Simulation summary

Task: estimate the DFT-PBEsol result for lanthanum stannate pyrochlore (-1.5% (001) biaxial strain).
Answer: directionally averaged hole effective mass (harmonic mean) 1.019 m0, strain energy 5.919 meV/atom and average of the two in-plane principal stresses (tension taken as positive) -4.375 GPa

Q: What does DFT-PBE give for Ag2PbGeSe4 (I-4, No. 82)?
A: The mean atomic volume is 29.7 Å³/atom.

Task: estimate the DFT (LDA) result for palladium monogermanide (P6_3/mmc, No. 194).
Answer: lowest optical-branch frequency at the BZ center (negative for an imaginary mode) 94.85 cm-1

Task: estimate the PBEsol+U result for tetragonal ZrOS (P4/nmm).
Answer: calculated electronic band gap 0.59 eV

Q: What does SevenNet-l3i5 (machine-learned potential) give for Sn2TaNb3Ge4Sb2 (I4mm)?
A: The E_form is -0.25 eV/atom.

Task: estimate the hybrid DFT (HSE06) result for an ultrathin sheet of germanium monoselenide (biaxial strain ε_∥ = +3%).
Answer: VBM depth below vacuum 4.98 eV

Task: estimate the DFT-PBE result for KFeTe2 (C2/c, No. 15).
Answer: net spin moment 0.00 μB per atom

Measurements on unstrained MgSiN2 (Pna21) find a band gap of 5.6 eV (X-ray emission and absorption).
Q: What does DFT-PBE give for chalcopyrite magnesium silicon nitride (+0.75% (001) biaxial strain)?
A: The calculated electronic band gap is 3.50 eV.

Task: estimate the revTPSS result for HfSnS4 (P-3m1, No. 164) (in the HfSnSe4 lattice).
Answer: calculated electronic band gap 1.18 eV

Task: estimate the DFT-PBEsol result for GeSi4C (Imm2, No. 44).
Answer: unit-cell edge length a 3.587 angstrom, unit-cell parameter b 3.593 angstrom, length of lattice vector c 15.51 angstrom, ρ_calc 3.274 g/cc and avg. NN distance r_NN 2.169 angstrom

Task: estimate the CHGNet 0.3.0 (machine-learned potential) result for TiBiFe2O6 (R3, No. 146).
Answer: elastic stiffness constant C44 29.96 GPa, VRH Poisson's ratio 0.359, polycrystalline P-wave velocity 4.980 km s⁻¹, aggregate shear-wave velocity V_S 2.337 km s⁻¹ and Debye temperature derived from elastic moduli 340.8 K

Q: What does AM05 give for SrPbO2 (R-3m, No. 166) (at a pressure of 4 GPa)?
A: The calculated electronic band gap is 1.52 eV.

Q: What does DFT (LDA) give for CuInHf2O6 (P4/mmm, No. 123) (remark: doubtful)?
A: The density of states within about 0.2 eV of the Fermi energy is 0.259 states/eV per atom.

Task: estimate the hybrid DFT (HSE06) result for Y5InN6 (P2/m).
Answer: calculated electronic band gap 1.64 eV

In experiments on unstrained C (Fd-3m), the static permittivity is 5.7 (roughly).
Q: What does DFT-PBEsol give for diamond (carbon) (+1.5% axial strain in the [001] direction)?
A: The low-frequency dielectric constant is 5.8.

Q: What does DFT-PBE give for FeNiO2 (P3m1)?
A: The E_form is -0.67 eV/atom.